First-principles data

| formula | space group | observed | functional | result |
|---|---|---|---|---|
| zinc potassium cyanide | Fd$\bar{3}$m, no. 227 | a = 12.54 Å (spinel) | SCAN | lattice constant a 12.448 Å |
| C15 GdFe$_{2}$ | - | a = 7.43 Å (MgCu2 type, powder, X-ray diffraction) | revPBE+D3 | lattice constant a 7.151 Å |
| double perovskite AgTlCs2Br6 | - | a = 11.08 Å | LAK | lattice constant a 11.293 Å |
| demicheleite-(Cl) (bismuth sulfide chloride) | - | a = 7.75, b = 3.994, c = 9.976 Å (powder X-ray diffraction, on the paper's own axes) | DFT (r2SCAN) | lattice constant a 7.812 Å; lattice constant b 4.000 Å; lattice constant c 10.463 Å |
| LiBa4Ta3O12 | P63mc | a = 5.802, c = 19.085 Å (diffraction) | DFT-PBE | lattice constant a 5.839 Å; lattice constant c 19.293 Å |
| ilmenite-type nickel titanium oxide | - | a = 5.044, c = 13.819 Å (ilmenite) | r2SCAN+D4 | lattice constant a 5.015 Å; lattice constant c 13.683 Å |
| V2GeC | P63/mmc | a = 3, c = 12.25 Å (MAX phase) | vdW-DF3-opt2 | lattice constant a 2.993 Å; lattice constant c 12.089 Å |
| Ni2NbSn | Fm-3m | a = 6.157 Å (experimental value quoted from Waki et al.) | BEEF-vdW | lattice constant a 6.224 Å |